Calculated properties

Within MACE-MPA-0 (machine-learned potential), barium titanium lead oxide (Ba2TiPbO6) [P4/mmm] is found to have a volume per atom of 14.8 Å³/atom.
fcc cobalt metal was studied in GGA-PBE, where its elastic modulus C12 equals 174.1 GPa, its elastic modulus C44 equals 146.1 GPa, its maximum atom-resolved spin moment equals 1.734 Bohr magnetons, its ν_VRH equals 0.293, its aggregate compressional wave velocity V_P equals 6.277 km/s and its polycrystalline shear wave velocity equals 3.396 km/s. As measured, it has a C12 of 160 GPa (298 K), a C44 of 92 GPa (298 K) and a Poisson's ratio of 0.337 (β (fcc), 298 K). As measured, Co (P63/mmc) has a longitudinal speed of sound of 5.88 km/s (293 K) and a transverse speed of sound of 3.1 km/s (293 K). As measured, Co (cubic close-packed (fcc), nanocrystalline, Fm-3m) has an ordered moment of 1.8 μB (film, 21.6 nm, for Co, 300 K, SQUID magnetometry).
Within rev-vdW-DF2, 2H-molybdenum(IV) telluride (under 1 GPa pressure) is found to have a frequency of the lowest Γ-point optical mode (negative values denote imaginary frequencies) of 28.19 cm-1.
strontium zirconium nickel phosphide (SrZrNi4P4) [C2/m] was studied in GGA-PBEsol (remark: without LO-TO splitting), where its highest-frequency Γ mode without LO–TO splitting equals 418 cm-1.
Within GGA-PBEsol, CdCs2O6Se2 [R-3m] (remark: without LO-TO splitting) is found to have a highest-frequency Γ mode without LO–TO splitting of 779 cm-1.
Co2PtPdSi2 [P-4m2] (+4.5% uniaxial strain along [001]) was studied in GGA-PBE, where its mean transverse normal strain equals -1.080 %.
Within PBE0@PBE, gallium aluminum arsenide (Ga2AlAs3) [P3m1] (-2.25% (0001) biaxial strain, out-of-plane dimension fixed) is found to have a computed electronic band gap of 2.44 eV.
Within GGA-PBE, NiAs-type chromium(II) telluride [P63/mmc] (applied [1-100]–[0001] shear of +3.6%) is found to have a magnetic moment per atom of 1.92 Bohr magnetons per atom. As measured, unstrained CrTe (P63/mmc) has a saturation moment per atom of 1.25 μB.
the Li-Pt-Au-Cd compound LiPt4Au2Cd [Pmmm] was studied in PET-MAD-S 1.6 (machine-learned potential), where its K_0 equals 150 GPa.
tantalum tin selenide (TaSnSe4) [P2/m] was studied in PBE+D3(BJ), where its formation energy per atom equals -0.54 eV/atom.
Ge3Si5Sn4 [Cm] was studied in PET-MAD-S 1.6 (machine-learned potential), where its volume per atom equals 26.8 Å³/atom.
Within SCAN, TiIr2PtSi4 [Pm] (-3% uniaxial strain along [010]) is found to have an electronic density of states near the Fermi level (within about 0.2 eV) of 0.459 states/eV per atom.
Within RPBE, LiGa2 [Fm-3m] is found to have a K_0 of 31 GPa.
Within GGA-PBE, In2NP [P3m1] is found to have a formation energy per atom of 0.10 eV/atom.
BaNiOSe [Cmcm] was studied in LDA, where its electronic density of states near the Fermi level (within about 0.2 eV) equals 0.752 states/eV per atom.
Within PET-MAD-S 1.6 (machine-learned potential), ordered Cd0.5Hg0.5S [P3m1] ((10-10) plane strained biaxially by +2.4%) is found to have a volume per atom of 26.3 Å³/atom.